Pu4O4ICl3 (I4mm, tetragonal) was studied in r²SCAN (remark: doubtful), where its D(E) averaged from about 0.4 eV below to about 0.4 eV above EF equals 0.752 states/eV per atom and its spin polarisation near the Fermi level equals 100 %.
A Sn-on-Ge substitution (Sn_Ge) in Y4Ge2N (I4/mmm, tetragonal) (on 1 of 10 sublattice sites) was studied in TM (remark: doubtful: it includes the strain energy of another functional's geometry), where its substitutional energy equals 0.0 eV.
Ti2AlC (R-3m, rhombohedral) was studied in LDA, where its D(E) averaged from about 0.4 eV below to about 0.4 eV above EF equals 0.453 states/eV per atom.
Within r2SCAN+rVV10, a Ni-on-Cu substitution (Ni_Cu) (site 4 of 5) in CoCu7 (P2/m, monoclinic) (on 1 of 28 sublattice sites) (remark: doubtful: it includes the strain energy of another functional's geometry) is found to have a substitutional energy of 0.0 eV.
Within HSE, a neutral missing Ba atom (V_Ba) (18-fold site) in Ba3Ag8Ga3 (P-1, triclinic) (28-atom supercell) is found to have a D(E) averaged from about 0.4 eV below to about 0.4 eV above EF of 0.379 states/eV per atom.
Within HSE06+D3, Bi2In2Ga2Se9 (C2/m, monoclinic) is found to have a crystal density of 6.446 g/cm^3, a mean distance to the closest neighbouring atom of 2.610 Å, an a-axis length of 20.48 Å, a unit cell dimension b of 3.945 Å, a c-axis lattice parameter of 9.909 Å and a conventional unit-cell parameter β of 105.4 deg.
A Nb-on-Bi substitution (Nb_Bi) (site 2 of 2) in GeBi4Te7 (P-3m1, trigonal) (on 1 of 12 sublattice sites) was studied in MACE-MPA-0 (machine-learned potential) (remark: doubtful: it includes the strain energy of another functional's geometry), where its substitutional energy equals 0.6 eV.
A neutral Al vacancy (next to 6 Al and 6 Cu) in NiCu2Al2 (R3m) (35-atom cell, from the pure elements) was studied in r²SCAN, where its defect formation energy equals 0.7 eV.
The (100) facet of MgTiIrPt (I-4m2, tetragonal) (t_film = 10.3 Å) was studied in WC (remark: doubtful: it includes the strain energy of another functional's geometry), where its surface energy σ equals 2.1 J/m^2.
Within GGA-PBEsol, the (100) surface of RbAgGaF6 (C2) (11.5 Å film) is found to have a mean distance to the closest neighbouring atom of 2.002 Å, a geometric slab thickness excluding atomic radii of 10.90 Å and a closest atom–atom distance of 1.764 Å.
A neutral missing O atom (V_O) (5-fold site) in BaO2F (R3m, rhombohedral) (32-atom supercell) was studied in r²SCAN, where its D(E) averaged from about 0.4 eV below to about 0.4 eV above EF equals 0.895 states/eV per atom.
Within HISS, Au13Cu3 (Amm2, orthorhombic) is found to have a D(E) averaged from about 0.4 eV below to about 0.4 eV above EF of 0.207 states/eV per atom.
Within HSE, the (100) surface of YCuOSe (P4/nmm) (7.7 Å film) is found to have an ionization potential of 4.1 eV.
Within LDA, a Pb-on-Pt substitution (Pb_Pt) in Cr3Si-type V3Pt (on 1 of 8 sublattice sites) is found to have a D(E) averaged from about 0.4 eV below to about 0.4 eV above EF of 1.221 states/eV per atom.
Within GGA-PBEsol, monoclinic BaBiO3 (C2/m, monoclinic) is found to have a volume of 16 A^3/atom. In experiments on BaBiO3 (C2/m), the volume is 16.42 Å³/atom (diffraction).
The (0001) facet of Ti2Pd2Sn (R-3m, rhombohedral) (t_film = 14.2 Å) was studied in r²SCAN, where its workfunction equals 3.8 eV.
The (110) facet of Sc8AgGa2 (C2/m, monoclinic) (t_film = 13.3 Å) was studied in GGA-PBEsol, where its mean distance to the closest neighbouring atom equals 2.802 Å, its geometric slab thickness excluding atomic radii equals 13.08 Å and its closest atom–atom distance equals 2.696 Å.
A Mn-on-Mo substitution (Mn_Mo) in MoPt3 (P4/mmm, tetragonal) (on 1 of 9 sublattice sites) was studied in MACE-MPA-0 (machine-learned potential), where its substitutional energy equals 0.2 eV.
Within r²SCAN, the (001) facet of RhTaO4 (P2/c, monoclinic) (t_film = 10.2 Å) is found to have a conduction band minimum below the vacuum level of 5.5 eV.
K2TeBr4 (I4/mmm, tetragonal) was studied in PBEsol+D3, where its c44 equals 5.16 GPa, its highest Γ-point phonon frequency of the simulation cell equals 173.5 cm-1, its Poisson's ratio (Voigt–Reuss–Hill average) equals 0.274, its longitudinal wave velocity of the polycrystalline aggregate equals 2.520 km/s, its transverse acoustic velocity vT in polycrystalline form equals 1.405 km/s and its Debye temperature from elastic constants equals 143.2 K.
Within HSE, the (010) facet of CrIrNi (P21/m, monoclinic) (t_film = 10.4 Å) is found to have a workfunction of 5.1 eV.
A S-on-Se substitution (S_Se) (site 3 of 4) in MgPb2Se3 (P-3m1, trigonal) (on 1 of 18 sublattice sites) was studied in r²SCAN, where its a-axis length equals 4.177 Å, its c-axis lattice parameter equals 20.89 Å, its average nearest-neighbor distance at the 6-coordinate dopant site equals 2.986 Å and its ΔV/V (per-atom volumes) equals -0.574 %.
Within GGA-PBEsol, a Ti-on-Nb substitution (Ti_Nb) in Nb2GaC MAX phase (on 1 of 16 sublattice sites) is found to have a D(E) averaged from about 0.4 eV below to about 0.4 eV above EF of 0.394 states/eV per atom.
Within SCAN+rVV10, a neutral missing S atom (V_S) (site 2 of 4) in a sheet of Sn2PtS4Se2 (27-atom supercell) (remark: doubtful) is found to have an ionization potential of 5.6 eV.